DFT results

Within SevenNet-l3i5 (machine-learned potential), AlBN2 (P3m1) ((0001) plane strained biaxially by -1.2%) is found to have an average volume per atom of 8.2 Å³ per atom.
Within MACE-MPA-0 (machine-learned potential), HfVC (P3m1) is found to have an average volume per atom of 13.5 Å³ per atom.
Sc5Ni4Ge2Si4 (Immm) was studied in DFT-PBE, where its average volume per atom equals 15.7 Å³ per atom.
Within PET-OMat-S (machine-learned potential), TaMoC2 (P-6m2) is found to have a formation energy from the elements of -0.21 eV per atom.
Within PBE+D3(BJ), ordered W0.75Mo0.25SeTe (Cm) is found to have a formation energy from the elements of -0.34 eV per atom.
YNbO4 (Cmmm) was studied in hybrid DFT (HSE06), where its calculated band gap E_g equals 3.72 eV. In experiments on YNbO4 (C2/c), the band gap is 4.1 eV (powder, absorption edge and luminescence excitation).
CaPt2Al9 (P6/mmm) ((0001)-plane biaxial strain: +2%, cell clamped out of plane) was studied in DFT-PBE, where its nearest-neighbor distance averaged over all atoms equals 2.668 Å, its shortest Ca–neighbor distance in the first coordination shell equals 3.539 Å and its largest Ca–ligand distance in the first coordination shell equals 3.539 Å.
ZrAu2 (I4/mmm) was studied in LDA+SOC, where its calculated band gap E_g equals 0.00 eV.
WSSe (P-6m2) (P-6m2-type order, 7% pairs of dissimilar atoms) was studied in PET-OMAD-S+D3(BJ) (machine-learned potential), where its ΔE relative to the P-6m2 ordered structure (0% unlike pairs) equals -3.531 meV per atom.
Within DFT (r2SCAN), LaLuO3 (R-3c) is found to have an average volume per atom of 14.8 Å³ per atom.
Within PBE+D3, AgInO2 (R-3m) (remark: doubtful: it includes the strain energy of another functional's geometry) is found to have a formation energy from the elements of -0.96 eV per atom.
wurtzite AlN ((11-20) plane strained biaxially by +2.4%) was studied in rSCAN, where its lowest q = 0 optical phonon frequency ν_opt (minus sign if imaginary) equals 243.4 cm-1.
RhPt (R-3m) was studied in LAK, where its N(E) within ~0.2 eV of E_F equals 1.587 states/eV per atom and its mean Fermi velocity ⟨v_F⟩ equals 4.503 10⁵ m/s.
KInOSe (Pmm2) (ε_[100] = -1.2%, uniaxial) was studied in DFT-PBEsol, where its lattice parameter a equals 3.541 Å, its unit cell dimension b equals 4.175 Å, its unit-cell edge length c equals 6.866 Å, its mass per unit volume equals 4.072 g cm⁻³, its nearest-neighbor distance averaged over all atoms equals 2.352 Å and its shortest In–neighbor distance in the first coordination shell equals 2.118 Å.
Pb3Mg2S4Se (R3m) was studied in MACE-MPA-0 (machine-learned potential) (remark: without LO-TO splitting), where its highest optical phonon frequency at Γ equals 288 cm-1.
Within DFT-PBEsol, KLaSn2O6 (P4/mmm) (ε_[001] = -1.5%, uniaxial) (remark: doubtful) is found to have a hole effective mass (harmonic mean over directions) of 1.901 m0.
Within HSE06@PBE, B3 AlP ((110) plane strained biaxially by -2%) is found to have a calculated E_g^dir of 4.027 eV. In the lab, unstrained AlP (F-43m) shows a smallest direct gap of 3.62 eV.
Within DFT-PBEsol, zircon-type YAsO4 is found to have a formation energy from the elements of -2.48 eV per atom.
GeSiAs2O (Cc) ((100) plane strained biaxially by -2.4%) was studied in HSE06@PBE (remark: doubtful: the step to a band edge, which was taken from another method's bands, may not hold here), where its calculated band gap E_g equals 1.17 eV.
Within DFT-PBE, Ca2TiMnO6 (P4/mmm) (remark: not the ground state) is found to have a net magnetic moment μ of 0.30 μB per atom.
Within PBE+SOC, PrRu2Si2 (I4/mmm) is found to have a N(E) within ~0.2 eV of E_F of 1.206 states/eV per atom and a maximum local spin moment of 1.949 Bohr magnetons. In the lab, it shows an ordered moment of 2.76 μB (for Pr, 0 K, Mössbauer).
Within DFT-PBEsol, TiC3O8 (Cmmm) (remark: doubtful) is found to have a formation energy from the elements of -0.32 eV per atom.
ordered Ga0.75In0.25N (I4/mmm) was studied in AM05, where its calculated band gap E_g equals 0.00 eV. Measurements on Ga0.75In0.25N (alloy, P63mc) find a band gap of 2.55 eV (film, 105 nm, 295 K, optical transmission).
CoPt3Ni2 (C2/m) ((001) plane strained biaxially by -1.5%) was studied in DFT-PBEsol, where its lattice parameter a equals 8.422 Å, its unit cell dimension b equals 2.633 Å, its unit-cell edge length c equals 7.574 Å, its mass per unit volume equals 16.44 g cm⁻³, its nearest-neighbor distance averaged over all atoms equals 2.567 Å and its shortest Pt–neighbor distance in the first coordination shell equals 2.560 Å.
Within PBE+D2, MoSTe (R3m) (under 1 GPa) is found to have a calculated band gap E_g of 0.35 eV.
CoNiF4 (P21/c) was studied in DFT-PBEsol, where its average volume per atom equals 11.1 Å³ per atom.
Cs4CdNi3F12 (R-3m) was studied in PBEsol+U, where its net magnetic moment μ equals 0.30 μB per atom.
SnGeC2 (Cm) (+1% biaxial strain in the (001) plane) was studied in DFT-PBEsol, where its average volume per atom equals 14.0 Å³ per atom.
Within DFT-PBEsol, ordered Sn0.125Ge0.625Si0.25 (P3m1) (ε_[0001] = -1%, uniaxial) is found to have an average volume per atom of 23.2 Å³ per atom.
cubic AlAs ((001)-plane biaxial strain: -3%, cell clamped out of plane) was studied in DFT-PBE, where its E(ε) − E(0) equals 21.82 meV per atom and its mean in-plane stress σ_∥ (positive = tensile) equals -5.230 GPa.
Within PET-OMAD-S (machine-learned potential), Ga4PN3 (P-43m) is found to have a bulk modulus B of 141 GPa.
Si3CGe2 (P3m1) ((0001)-plane biaxial strain: -4.5%, cell clamped out of plane) was studied in DFT-PBE, where its N(E) within ~0.2 eV of E_F equals 0.229 states/eV per atom.